Calculated properties

compound & space group & case & theory & remark & result & measured \\
\hline
BaWON2 & Pna21 & (001) surface & DFT (r2SCAN) & may be polar & surface energy per unit area 3.83 J/m^2 & - \\
Ga$_2$SrN$_2$ & R$\bar{3}$m, No. 166 & - & DFT (r2SCAN) & - & V/N 14.4 Å3/atom & - \\
RbNaAl$_2$C$_4$N$_8$ & P4$_1$22, No. 91 & - & DFT (r2SCAN) & - & V/N 15.3 Å3/atom & - \\
strontium metaplumbate (SrPbO$_3$) & R$\bar{3}$, No. 148 & - & hybrid DFT (HSE06) & - & calculated band gap E$_g$ 2.86 eV & SrPbO3 (Pnma): band gap = 1.76 eV (optical) \\